ordered InTe0.25Se0.25S0.5, 2D sheet, uniaxial strain εyy = +2%, y in-plane and ⊥ shortest lattice vector by GLLB-SC => electron effective mass 0.23 m_e
Sn3Se5S, 2D sheet by LAK => calculated band gap 1.41 eV
B2 CoFe (Pm-3m, No. 221) by EAM (force field) => volume 11.4 Å³/atom [experimental value: volume = 11.66 Å³/atom (diffraction)]
ScCu2 (I4/mmm, No. 139), (001) plane strained biaxially by +1.6% by GGA-PBE => strain normal to the (001) plane -1.366 %
InGaAl2Sb4 (P1), P1 order with 58% unlike pairs by PET-MAD-S 1.6 (machine-learned potential) => bulk modulus 48 GPa
MgTiO3 (C2/m, No. 12) by TPSS => calculated smallest direct gap 4.077 eV [experimental value: MgTiO3 (R-3): band gap = 3.7 eV (298 K)]
MgCd3Se4 (Amm2), +3% uniaxial strain along [100] by GGA-PBE => lattice constant a 4.487 Å, lattice constant b 8.706 Å, lattice constant c 12.02 Å, density 4.793 g/cm³, mean distance to the nearest neighbour 2.648 Å, shortest distance from Cd to its first shell of neighbours 2.679 Å
Ba3HfTi2O9 (Pmm2, No. 25), +0.8% uniaxial deformation along [010] by r²SCAN (remark: doubtful) => hole mass (harmonic mean over directions) 1.300 m_e
ordered PbS0.5Se0.5 (R-3m, No. 166) by r²SCAN+rVV10 => volume 27.5 Å³/atom
BaVF7 (P21/m) by PBE+U => magnetic moment 0.00 μB/atom
InSbSe2 (P3m1) by GGA-PBE => volume 40.8 Å³/atom
BaNb2P2O11 (R-3m, No. 166) by PET-OMat-S+D3(BJ) (machine-learned potential) => shear modulus (Hill average) 49.45 GPa, Young's modulus (Hill average) 123.0 GPa, elastic constant C11 185.5 GPa, elastic constant C12 68.72 GPa, elastic constant C13 40.82 GPa, elastic constant C33 96.36 GPa
YAlP2 (P3m1, No. 156), fixed InAlP2 cell by HSE03 => calculated band gap 1.78 eV
CdNi3O4 (Pm-3m, No. 221), -0.5% uniaxial deformation along [111] by GGA-PBE (remark: doubtful) => magnetic moment 0.74 μB/atom
ordered NaMnP0.5As0.5 (P4mm, No. 99), spin-unpolarized by GGA-PBEsol => volume 16.6 Å³/atom
TiZrO4 (P-4m2) by GGA-PBE => volume 10.9 Å³/atom